DFT results

Compound; Symmetry; System; Functional; Result
ordered W₀.₅Mo₀.₅; Cmmm, No. 65; -; DFT-r2SCAN; "G 144 GPa; Young's modulus 372 GPa"
SrPrCuSe₃; Pnma, No. 62; (100)-oriented surface; r2SCAN+rVV10; surface energy per unit area 0.8 J m-2
RhPt₃; I4/mmm, No. 139; -; DFT-r2SCAN; formation energy from the elements 0.0 eV atom⁻¹
CuCdF₄; I4/mcm, No. 140; -; r2SCAN+U+rVV10; magnetic moment per atom 0.0 Bohr magnetons per atom
clinopyroxene CaZnGe₂O₆; -; -; a hybrid's calculation of manganese's light (HSE06 ΔSCF on r2SCAN+U's structure, scaled to measurement); Mn²⁺ emission energy 1.873 eV
brookite (TiO₂); -; neutral vacant Ti site; r2SCAN+rVV10; M_tot(with vacancy) − M_tot(pristine) 2 μ_B
TiWCu; P4/nmm, No. 129; (103)-oriented surface; DFT-r2SCAN; work function 4.5 eV
InCrTeO₆; P-31c, No. 163; -; r2SCAN+U+rVV10; "D_calc 6.35 g/cc; decomposition energy (negative if stable) 14 meV/atom"